Q: What does PBE give for a neutral N vacancy (site 1 of 3) in Hf3Ti2N5 (R-3m) (40-atom cell, from the pure elements) (remark: doubtful)?
A: The formation energy is 2.8 eV.

Task: estimate the r2SCAN result for a Sr-on-Sc substitution (Sr_Sc) in Y3Sc2InN6 (P2/m, monoclinic) (1 in 4).
Answer: a-axis lattice constant 5.896 Å, b lattice parameter 3.401 Å, c-axis length 8.314 Å, mean distance between the dopant and its 6 nearest neighbours 2.543 Å and volume change per atom 3.969 %

Q: What does r2SCAN give for ilmenite-type CdSnO3 (11-20) (5.5 Å film)?
A: The specific surface energy is 1.2 J/m^2.

Task: estimate the PBE result for SiCO4 (Cc, monoclinic).
Answer: mean nearest-neighbour (NN) distance of silicon for a coordination number of 4 1.645 Å

Q: What does r2SCAN give for a Se-on-P substitution (Se_P) (next to 4 In) in In4GaP5 (Imm2, orthorhombic) (10% Se)?
A: The a-axis lattice constant is 4.143 Å, the b lattice parameter is 20.84 Å, the c-axis length is 5.845 Å, the mean distance between the dopant and its 4 nearest neighbours is 2.723 Å and the volume change per atom is 2.746 %.

Task: estimate the PBEsol result for B2 NiAl (110) (Pm-3m, cubic) (8.1 Å film).
Answer: electronic DOS in a window of about ±0.2 eV centered on the Fermi energy 0.491 states/eV per atom

Task: estimate the PBE result for BaLa2ZrO6 (001) (P21/c, monoclinic) (9.0 Å film).
Answer: EA 1.2 eV

Task: estimate the revPBE+D3(BJ) result for Si2CGe (11-20) (R3m, rhombohedral) (8.3 Å film).
Answer: electronic DOS in a window of about ±0.2 eV centered on the Fermi energy 0.286 states/eV per atom

Q: What does PBEsol give for NaLi3C2O6 (C2/m, monoclinic)?
A: The calculated E_gap is 4.3 eV.

Task: estimate the SevenNet-l3i5+D3(BJ) (machine-learned potential) result for In3Al2P2As3 (11-20) (R3m, rhombohedral) (8.3 Å film).
Answer: specific surface energy 0.8 J/m^2

Task: estimate the PBEsol result for chalcopyrite AgGaS2.
Answer: a-axis lattice constant 5.668 Å
Measurements on AgGaS2 (I-42d) find a = 5.743, c = 10.26 Å (diffraction).

Q: What does r2SCAN give for a neutral vacant Ti site (Va_Ti) in LuTiSi (P4/nmm, tetragonal) (24-atom cell)?
A: The average nearest-neighbor outward relaxation at the defect site is -0.029 Å and the maximum host-atom displacement is 0.120 Å.

Q: What does LDA+SOC give for face-centered cubic Pd (001) (7.7 Å film)?
A: The calculated E_gap is 0.0 eV.
In experiments on bulk Pd (Fm-3m), the band gap is 0 eV (a metal, no gap).

Q: What does PET-OMat-S (machine-learned potential) give for a P-on-C substitution (P_C) (next to 3 Hf and 3 W) in Hf3WAl2C2 (P3m1, trigonal) (1 in 8)?
A: The ΔE_sub is 0.8 eV.

Q: What does PET-OMat-S (machine-learned potential) give for Ti2MoWS8 (Pm, monoclinic) (remark: doubtful: it includes the strain energy of another functional's geometry)?
A: The E_form is -1.0 eV per atom.

Task: estimate the LDA result for a neutral Ge vacancy in Zn2SnGeO6 (R3) (40-atom cell, from the pure elements).
Answer: formation energy 10.5 eV